Calculated properties

Formula; Symmetry; Case; measured; Theory; Remark; Volume [A^3/atom]
KNi2Se2; I4/mmm; -; volume 20.49 Å³/atom (diffraction); HSE06; doubtful: it relaxed to a cell whose proportions differ from the given one's by over 8%; 20.5
LiBGeO4; I-4; +0.5% biaxial strain in the (110) plane; unstrained LiBGeO4 (I-4): volume 9.99 Å³/atom (diffraction); PET-MAD-S 1.6 (machine-learned potential); -; 10.0
monoclinic gallium titanium oxide (Ga₄TiO₈); C2/m, #12; pressure: 2 GPa; -; PBEsol; -; 11.1
Ag2HgSiSSe3; Cm; -; -; r²SCAN-L; -; 25.1
orthorhombic Cr-Al compound CrAl₂; Pnma, #62; spin polarisation off; -; SOGGA; -; 13.5
hexagonal Hf-Co-Sn compound HfCoSn; P6̄2m, #189; -; -; r2SCAN; -; 17.0
cubic titanium vanadium oxide (TiVO₃); Pm3̄m, #221; -; -; PET-OMat-S (machine-learned potential); not the ground state; 11.5
tetragonal Sc-Ru-Sn compound ScRuSn₅; P4/mmm, #123; -; -; r2SCAN; -; 22.8
orthorhombic Nb-Mo-Cu-Al compound NbMoCu₃Al₃; Pmm2, #25; -; -; r2SCAN; -; 14.2
HgZn3S4; P-43m; P-42m order; -; r2SCAN; -; 21.0
GeS2; P41212; -; GeS2 (I-42d): volume 22.88 Å³/atom (diffraction); PBEsol; -; 23.0
monoclinic yttrium scandium aluminum nitride (YScAl₄N₆); Pm, #6; -; -; MACE-MPA-0 (machine-learned potential); -; 10.9
tetragonal Ta-Ru-Co-Ni compound Ta₂Ru₄CoNi; P4/mmm, #123; -3% [001] uniaxial strain; -; CHGNet 0.3.0 (machine-learned potential); doubtful: it relaxed to a cell whose proportions differ from the given one's by over 8%; 14.2
orthorhombic ScRu₂BP; Cmcm, #63; -; -; HSE06; -; 13.9
RuNiCu; Imm2; at 10 GPa; -; r2SCAN; -; 11.5
monoclinic rubidium silver gold sulfide (RbAg₂AuS₂); C2/m, #12; ordering with C2/m symmetry, 33% of pairs unlike; -; HSE06; -; 31.0
tetragonal magnesium beryllium lead phosphide (MgBePb₂P₄); I4̄, #82; -; -; MS0; -; 23.5
orthorhombic barium calcium titanium oxide (BaCaTi₂O₆); Amm2, #38; -; -; MACE-MPA-0 (machine-learned potential); -; 12.7
trigonal V₃Se₂Te₄; P3m1, #156; ferromagnetic; -; r²SCAN+D3(BJ); -; 24.6
Pb4CdS2Se3; R-3m; -; -; optB88-vdW; -; 28.3
monoclinic ordered CdSe₀.₇₅Te₀.₂₅; Cm, #8; -; -; MACE-MPA-0 (machine-learned potential); -; 31.9
trigonal Ni-Co-Cu-Sn compound Ni₂CoCuSn₄; P3̄m1, #164; -; -; PBEsol; -; 17.0
In2AgSb; P4/mmm; -; -; MS0; -; 23.6
trigonal In₃GaPAs₃; P3m1, #156; under biaxial strain of -1.5% in the (0001) plane; -; PBEsol; -; 25.6